Calculated properties

compound	space group	system	theory	remark	result	measured
MgCu2HfTe4	I-4	-	DFT-PBE	-	calculated smallest direct gap 1.323 eV	-
monoclinic InGa₅P₃As₃	Cm	-0.75% biaxial strain parallel to (001)	HSE06@PBE	-	calculated smallest direct gap 1.500 eV	-
trigonal Ga₂AlP₂N	P3m1	-	MACE-MPA-0 (machine-learned potential)	without LO-TO splitting	highest zone-center phonon frequency 578 cm⁻¹	-
monoclinic In₇GaPSb₇	Cm	-	DFT-r2SCAN	-	volume 33 Å³ per atom	-
orthorhombic ZrHf₃O₈	Cmmm	-	DFT (LDA)	-	density 8.530 g/cm³; mean distance to the nearest neighbour 2.068 Å; lattice constant a 6.778 Å; lattice constant b 6.785 Å; lattice constant c 6.390 Å; mean distance from the Hf site to its 6 nearest neighbours 2.069 Å	-
monoclinic SnGe₂SiO₈	Pm	-4.5% uniaxial deformation along [010], cell otherwise fixed	rSCAN	-	mean electron effective mass 0.33 electron masses	-
monoclinic MgZnTe₂O₈	P2	-	DFT-PBE	-	formation energy -1.4 eV per atom	-
ZrSi3C4	P3m1	-	GFN1-xTB (tight binding)	doubtful	hole mass (harmonic mean over directions) 1.281 m_e	-
La2PdNiGa4	Amm2	-1% uniaxial strain along [010]	revPBE	-	density of states within about 0.2 eV of the Fermi level 0.680 states/eV per atom; energy relative to the unstrained cell 0.690 meV/atom; uniaxial stress, positive in tension -1.179 GPa	-
Sr2TiSnO6	P4/mmm	-	DFT-PBEsol	-	density 5.759 g/cm³; mean distance to the nearest neighbour 2.130 Å; lattice constant a 5.622 Å; lattice constant c 3.994 Å; mean distance from the Sr site to its 12 nearest neighbours 2.816 Å	-
orthorhombic Sn₂InNbO₆	Amm2	-	DFT-PBE	-	mean electron effective mass 0.80 electron masses	-
rhombohedral GePbC₂	R3m	-	r2SCAN+rVV10	-	density 8.257 g/cm³; mean distance to the nearest neighbour 2.050 Å; lattice constant a 3.428 Å; lattice constant c 18.02 Å; mean distance from the Pb site to its 3 nearest neighbours 2.215 Å	-
trigonal VSnS₄	P3m1	-	MACE-MPA-0+D3(BJ) (machine-learned potential)	-	shear modulus (Hill average) 17.91 GPa; Young's modulus (Hill average) 47.47 GPa; elastic constant C11 121.0 GPa; elastic constant C12 39.18 GPa; elastic constant C13 13.20 GPa; elastic constant C33 63.37 GPa	-
tetragonal SrCu₂S₂	I4/mmm	-	DFT-PBEsol	without LO-TO splitting	highest zone-center phonon frequency 307 cm⁻¹	-
trigonal WVS₂Se₂	P3m1	-	PBE+D3(BJ)	-	net magnetic moment 0.1 μB per atom	-
cubic perovskite LaGaO₃	-	-	SevenNet-l3i5 (machine-learned potential)	-	volume 12 Å³ per atom	LaGaO3 (Pnma): volume 11.78 Å³/atom (diffraction)